DFT results

Task: estimate the r²SCAN+rVV10 result for BiRuTe (space group P21/c).
Answer: a-axis lattice thermal conductivity at 300 K (r2SCAN, phonon BTE) 11.97 W m-1 K-1, κ_L along b at 300 K (r2SCAN, phonon BTE) 12.04 W m-1 K-1, c-axis lattice thermal conductivity at 300 K from the Boltzmann transport equation with r2SCAN 12.34 W m-1 K-1, r2SCAN BTE mean free path Λ_50 at 50% thermal conductivity accumulation at 300 K 133.8 nm, isotopically pure average lattice thermal conductivity at 300 K (r2SCAN, BTE) 12.17 W m-1 K-1 and four-phonon (4ph) share of scattering among the phonons responsible for heat transport at 300 K from the Peierls–Boltzmann equation in r2SCAN 2.0 %

Q: What does r²SCAN+rVV10 give for Y₃SbTe₂ (space group #71)?
A: The density ρ is 6.11 g/cm^3, the decomposition energy ΔE_d (compound minus competing phases) is 5 meV/atom, the cohesion energy is 5.01 eV per atom and the density of states at the Fermi level is 0.47 per eV per atom.

Q: What does r²SCAN give for ScAg₅ (space group #12)?
A: The shear modulus is 31 GPa and the tensile modulus is 85 GPa.

As measured, CdGa2S4 (I-4) has a band gap of 3.44 eV (single crystal, photoelectric measurements).
Task: estimate the HSE06 result for defect chalcopyrite CdGa2S4 (space group I-4).
Answer: calculated E_gap 3.30 eV

Task: estimate the r²SCAN result for Ba₂Y₂Zn₈O₁₃ (space group #8).
Answer: V/N 14.2 Å³/atom

Task: estimate the HSE06 result for Cr2SnTeO8 (space group Cmmm) (temperature: 300).
Answer: Γ_4ph/Γ_total of heat-carrying modes (300 K, BTE, HSE06) 3.0 % and cutoff MFP giving half of the total lattice thermal conductivity at 300 K by the BTE with the HSE06 hybrid functional 112.1 nm

Task: estimate the Meep, on r²SCAN result for Nd₂Rh₂Pd₄B (space group #123).
Answer: extinction ratio of the wire grid at 365 nm 33.8 dB and TM transmittance of the wire-grid polarizer at 365 nm 65 %

Q: What does r²SCAN give for Ba₃Sc₂Cr₂As₂O₅ (space group #139)?
A: The magnetization M is 0.00 μ_B/atom.

Q: What does HSE06 give for InGa₄Sb₅ (space group #44)?
A: The calculated E_gap is 0.65 eV.

Task: estimate the r²SCAN+rVV10 result for BiGe₂Te₄ (space group #63).
Answer: formation enthalpy -0.03 eV per atom

Task: estimate the r²SCAN result for CaIn2 (space group P63/mmc).
Answer: phonon-limited resistivity at 300 K along the most conductive direction (r2SCAN) 25.05 μΩ·cm

Task: estimate the G0W0@PBEsol result for TlPb₄Se₅ (space group #139) (start: PBEsol).
Answer: quasihole lifetime at 2 eV from one-shot GW on top of PBEsol 5.2 fs, hole inelastic mean free path at 2 eV (G0W0 on top of PBEsol) 3.5 nm and electron λ_inel (5 eV, G₀W₀ on PBEsol) 1.9 nm

Task: estimate the r²SCAN result for W₂FeB₂ (space group #71).
Answer: formation enthalpy -0.36 eV per atom

Q: What does r²SCAN give for LaTb₄S₆ (space group #63) (remark: 4f moments left out)?
A: The magnetization M is 0.00 μ_B/atom.

Q: What does DD-RSH-CAM with spin-orbit coupling give for ZnIn₂SnP₄ (space group #82)?
A: The calculated E_g^dir − E_g (DD-RSH-CAM) is 0.00 eV.

Q: What does r²SCAN give for CsSmO₂ (space group #194)?
A: The bulk modulus is 81 GPa.

Task: estimate the HSE06 result for rocksalt-derived Mg₂NbN₃ (space group #12).
Answer: magnetization M 0.00 μ_B/atom

Task: estimate the r²SCAN result for Zn₃Al₂Te₆ (space group #146).
Answer: bulk modulus 36 GPa

Measurements on SrO (Fm-3m) find a thermal conductivity of 12 W/(m K) (300 K).
Q: What does Boltzmann equation in r²SCAN+rVV10 give for rock-salt SrO (space group Fm-3m)?
A: The ratio of coherence conductivity κ_c to total lattice thermal conductivity κ_L at 300 K (BTE with the r2SCAN functional) is 0.73 %, the κ_L,max/κ_L,min at 300 K (r2SCAN, BTE) is 1.00, the lowest principal lattice thermal conductivity at 300 K from the phonon Boltzmann equation with r2SCAN force constants is 15.69 W m-1 K-1, the mode-averaged phonon linewidth normalized by frequency at 300 K in r2SCAN with van der Waals corrections is 2.7 % and the average κ_lat (r2SCAN+vdW, 300 K) is 15.69 W m-1 K-1.

Task: estimate the r²SCAN result for Al₂TcCl₆ (space group #225).
Answer: magnetization M 0.00 μ_B/atom

Q: What does r²SCAN give for the (010) surface plane of VW₂Mo₂ (space group #12)?
A: The E_vac − E_F is 4.67 eV.

Task: estimate the DD-r²SCANH with spin-orbit coupling result for CsLiCdTe₂ (space group #119).
Answer: DD-r2SCANH minimum direct gap minus fundamental gap 0.00 eV

Q: What does r²SCAN's bands with HSE06+D3's correction to the gap (with spin-orbit coupling) give for ZnAlSbTe (space group #160) (temperature: 600, carriers: electrons, doping: 19)?
A: The calculated electronic band gap E_g with SOC included is 1.94 eV.

Q: What does r²SCAN give for calcite-type cadmium(II) carbonate?
A: The static relative permittivity is 9.8.

Q: What does r²SCAN+U give for RbCu5V3O13 (space group P-1) (remark: the magnetic order is undecided)?
A: The maximum local moment m_max is 0.72 Bohr magnetons, the magnetisation μ_0M is 0.00 T and the E(lowest non-FM order) − E(FM) is -8 meV per magnetic atom.

Q: What does r²SCAN give for the (331) surface plane of Ti₄Zn₂O (space group #227)?
A: The γ_surf is 2.03 J/m^2.

Q: What does r²SCAN give for Cd₂MnTe₃ (space group #156)?
A: The maximum local moment m_max is 4.41 Bohr magnetons, the magnetisation μ_0M is 0.00 T and the E(lowest non-FM order) − E(FM) is -40 meV per magnetic atom.

Task: estimate the PBEsol result for TiTa₈ (space group #139).
Answer: magnetization M 0.00 μ_B/atom

Q: What does r²SCAN+rVV10 give for Sr₃AlO₄F (space group #140)?
A: The magnetization M is 0.00 μ_B/atom.

Task: estimate the r²SCAN result for the (001) surface plane of BaCu₂S₂ (space group #141).
Answer: γ_surf 0.37 J/m^2

Q: What does r²SCAN give for CdZn₂Te₃ (space group #44)?
A: The density ρ is 5.66 g/cm^3, the decomposition energy ΔE_d (compound minus competing phases) is 6 meV/atom and the cohesion energy is 2.36 eV per atom.

Task: estimate the anisotropic Eliashberg theory in r²SCAN result for Zr₆ZnBi₂ (space group #189).
Answer: superconducting transition temperature from anisotropic Eliashberg theory with the r2SCAN functional 0.0 K